Calculated properties

Within r²SCAN, Na2Ti2Sb2O(0 0 1) surface (#139) is found to have an E_surf of 0.24 J/m^2.
Hf3ZrO8 (P-1) was studied in r²SCAN, where its formation energy from the elements equals -3.79 eV/atom.
RhZr4N3 (P63/mmc) was studied in r²SCAN, where its volume equals 13.7 Å³/atom.
Within r²SCAN, ScNiCu(1 2 1) surface (#74) (no spin) is found to have an E_surf of 1.79 J/m^2.
Within r²SCAN, Sr2Ir3O8 (#166) is found to have an average surface energy γ_avg of the Wulff particle of 1.07 J/m^2, a flatness of the Wulff construction of 1.377, an elongation of the Wulff shape of 1, a Wulff shape sphericity Ψ of 0.93 and an E_form (5 nm NP) of -1.473 eV/atom.
Within r²SCAN, Sc11Co4In9(1 1 0) surface (#65) is found to have a r²SCAN adsorption energy E_ads of molecularly adsorbed H2 of -0.29 eV.
Within r²SCAN, RhSn2 (#225) is found to have a formation energy from the elements of -0.40 eV/atom.
melilite-type Ba2MnSi2O7 was studied in HSE, where its formation energy from the elements equals -2.94 eV/atom.
Within r²SCAN, Ru in dilute solid solution in Hf5MoN6 (#12) is found to have an enthalpy of solution of Ru of 0.66 eV, an enthalpy of dissolution per Ru atom at saturation of 0.69 eV and a Ru impurity relaxation volume Ω_rel of 3.0 Å³.
iron(III) niobate (#12) was studied in r²SCAN, where its net magnetization equals 0.00 μ_B/atom.
Within r²SCAN, HfNb2Re(1 0 3) surface (#71) is found to have an E_surf of 2.70 J/m^2.
Measurements on ZnSb (Pbca) find a bulk modulus of 54.8 GPa (roughly, at 300 K, from ultrasonic elastic constants). Within r²SCAN+rVV10, orthorhombic ZnSb (Pbca) is found to have a compression modulus of 59 GPa.